Computed values

| compound | space group | system | theory | remark | result | measured |
|---|---|---|---|---|---|---|
| orthorhombic CoSiTi | Pnma | - | DFT-PBEsol | - | mean density of states in a window of roughly ±0.4 eV centred on E_F 0.737 states/eV per atom | - |
| cubic Hf3N4 | I-43d | - | rVV10 | - | computed minimum vertical band gap 1.929 eV | Hf3N4 (cubic Th3P4 type, I-43d): band gap 1.8 eV (nearly direct; spectroscopy combined with theory, soft X-ray spectroscopy) |
| orthorhombic Ba3O8Sn2Sr | Amm2 | - | DFT-PBE | doubtful | directionally averaged hole effective mass (harmonic mean) 1.394 m_0 | - |
| cubic AuPd | Pm-3m | - | AM05 | - | mean density of states in a window of roughly ±0.2 eV centred on E_F 0.645 states/eV per atom; mean carrier speed at the Fermi energy 4.704 10⁵ m/s; shear modulus (VRH average) 39.29 GPa; VRH-averaged elastic modulus E 110.0 GPa; c11 191.4 GPa; c12 178.9 GPa | - |
| orthorhombic AlIn2P2Sb | Imm2 | - | PET-OMat-S (machine-learned potential) | - | mean atomic volume 27.5 A^3/atom | - |
| CdTe | - | biaxially strained by +2% in the (111) plane, cell otherwise fixed | B3LYP | - | computed minimum vertical band gap 1.450 eV | unstrained CdTe (F-43m): band gap 1.45 eV (bulk) |
| monoclinic ordered CoGe0.5Si0.5 | P2_1 | - | DFT-PBE | - | mean atomic volume 11.6 A^3/atom | - |
| 2H-Se2W | - | - | GW (G0W0 from LDA) | doubtful | computed minimum vertical band gap 2.269 eV | smallest direct gap 1.71 eV (2H, 77 K, A exciton transition energy, exciton binding not added) |
| rock-salt VN | Fm-3m | - | PET-OMAD-S (machine-learned potential) | - | shear modulus (VRH average) 153.4 GPa; VRH-averaged elastic modulus E 397.1 GPa; c11 627.3 GPa; c12 168.5 GPa; c44 116.6 GPa; ν_H 0.294 | shear modulus 142 GPa (NaCl type), Young's modulus 380 GPa (cubic, 298 K); VN (Fm-3m): Poisson's ratio 0.256 (film, VRH average of measured elastic constants); VN (cubic, Fm-3m): C11 530 GPa (epitaxial single-crystal film on MgO(001), 1.2 um thick, SAW velocity directional variation), C12 121 GPa (epitaxial single-crystal film on MgO(001), 1.2 um thick, SAW velocity directional variation), C44 138 GPa (epitaxial single-crystal film on MgO(001), 1.2 um thick, SAW velocity directional variation) |
| cubic AlO3Sc | Pm-3m | - | MACE-MPA-0 (machine-learned potential) | - | enthalpy of formation -3.00 eV atom⁻¹ | - |
| orthorhombic ISe | Aea2 | - | rev-vdW-DF2 | - | computed minimum vertical band gap 1.056 eV | - |
| 1T-Se2Sn | - | +0.75% axial strain in the [11-20] direction | PET-OMat-S+D3(BJ) (machine-learned potential) | without LO-TO splitting | ω_max(Γ) 241 cm^-1 | - |
| Ni3Ga | Pm-3m | - | DFT-PBEsol | - | mean atomic volume 11.0 A^3/atom | - |
| cubic Ba2O6SnZr | Fm-3m | - | DFT-PBEsol | - | enthalpy of formation -2.91 eV atom⁻¹ | - |
| tetragonal O4ScTa | I-4m2 | - | WC | - | directionally averaged hole effective mass (harmonic mean) 1.767 m_0 | - |
| orthorhombic ordered Sn0.5Si0.5O2 | Cmmm | +1.6% (100) biaxial strain | DFT-PBE | without LO-TO splitting | ω_max(Γ) 776 cm^-1 | - |
| trigonal MoS2Se2W | P3m1 | - | rev-vdW-DF2 | - | enthalpy of formation -0.80 eV atom⁻¹ | - |
| tetragonal Al5Ni3 | P4/mmm | +1% (001) biaxial strain | DFT-PBEsol | - | E_strained − E_unstrained 1.219 meV atom⁻¹; avg. in-plane stress (+ = tension) 1.015 GPa | - |
| trigonal Ga3InSSe3 | P3m1 | - | PBE+D3(BJ) | - | directionally averaged hole effective mass (harmonic mean) 0.233 m_0; shear modulus (VRH average) 18.02 GPa; VRH-averaged elastic modulus E 45.14 GPa; c11 86.80 GPa; c12 23.85 GPa | - |
| GaP | - | at a pressure of 3 GPa | GFN1-xTB (tight binding) | - | mean atomic volume 21.6 A^3/atom | GaP (F-43m) at ambient pressure: volume 20.24 Å³/atom (diffraction) |
| Fe2PtNi9 | P4/mmm | - | DFT-PBEsol | - | mean density of states in a window of roughly ±0.4 eV centred on E_F 1.073 states/eV per atom; near-E_F spin polarization -50.58 %; largest atomic spin magnetic moment 2.804 μB | - |
| TiNiAl4 | Amm2 | +4.5% shear strain between [100] and [001] | MEAM (force field) | - | E_strained − E_unstrained 6.006 meV atom⁻¹; shear stress σ_s 2.855 GPa | - |
| NbMoN2 | P63/mmc | -3% biaxial strain in the (0001) plane | DFT-PBE | - | mean density of states in a window of roughly ±0.2 eV centred on E_F 0.309 states/eV per atom; E_strained − E_unstrained 44.44 meV atom⁻¹; avg. in-plane stress (+ = tension) -23.62 GPa | - |
| tetragonal NbO6Sr2Ti | P4/mmm | [110]–[001] shear strain: +1.5% | DFT-PBEsol | - | mean density of states in a window of roughly ±0.2 eV centred on E_F 0.208 states/eV per atom; E_strained − E_unstrained 0.757 meV atom⁻¹; shear stress σ_s 1.303 GPa | - |